First-principles data

tetragonal Al1 Cu1 O2 in P4mm, no. 99; DFT-PBE; formation energy: -1.27 eV/atom
orthorhombic Mo4 Ta1 Ti1 in Amm2, no. 38; PET-OMat-S (machine-learned potential); shear modulus (Hill average): 62.26 GPa; Young's modulus (Hill average): 170.1 GPa
Ga4P3N in P-43m; PET-MAD-S 1.6 (machine-learned potential); volume: 17.7 Å³/atom
monoclinic As1 Ga4 Sb3 in Cm, no. 8, under biaxial strain of +1% in the (001) plane; BLYP+D3 (remark: doubtful: so small a gap may close between the k-points); theoretical band gap: 0.04 eV [experiment: unstrained GaAs0.25Sb0.75 (alloy, F-43m): band gap = 0.68 eV (polycrystal, 300 K, optical)]
rhombohedral Sb; PET-OMat-S (machine-learned potential); volume: 32.0 Å³/atom [experiment: volume = 30.20 Å³/atom (diffraction)]
Janus PtSSe in P3m1, +2.4% biaxial strain in the (0001) plane, other dimensions held; PBE+D3(BJ); energy relative to the unstrained cell: 17.12 meV/atom; mean in-plane stress, positive in tension: 5.961 GPa
B1 LiF; DFT (LDA); volume: 7.7 Å³/atom [experiment: volume = 8.17 Å³/atom (diffraction)]
tetragonal Ga1 Na1 Te2 in I4/mcm, no. 140, at 1 GPa; DFT-PBEsol; volume: 26.7 Å³/atom